First-principles data

Formula & Space group & Case & experiment & Method & Cell volume per atom [Å³ per atom] \\
\hline
elpasolite caesium lithium yttrium chloride & Fm$\bar{3}$m & - & volume 28.82 Å³/atom (diffraction) & GGA-PBEsol & 27.8 \\
hexagonal MnFe intermetallic & P$\bar{6}$m2 & - & - & LAK & 10.5 \\
monoclinic TaW$_{2}$CN$_{2}$ & Cm & - & - & GGA-PBEsol & 10.3 \\
tetragonal SrNb$_{2}$Cu$_{2}$ intermetallic & I4/mmm & - & - & vdW-DF3-opt2 & 19.6 \\
monoclinic MgCu$_{2}$SnSSe$_{3}$ & Cm & - & - & HSE & 23.4 \\
trigonal yttrium silver telluride (YAgTe$_{2}$) & P$\bar{3}$m1 & - & - & GGA-PBEsol & 27.2 \\
triclinic silver tin fluoride (AgSnF$_{6}$) & P$\bar{1}$ & (001)-plane biaxial strain: +1.5% & unstrained AgSnF6 (P-1): volume 14.73 Å³/atom (diffraction) & PET-OMAD-S (machine-learned potential) & 15.6 \\
cubic TiCoCuGa intermetallic & F$\bar{4}$3m & under 4 GPa pressure & - & HSE & 12.4 \\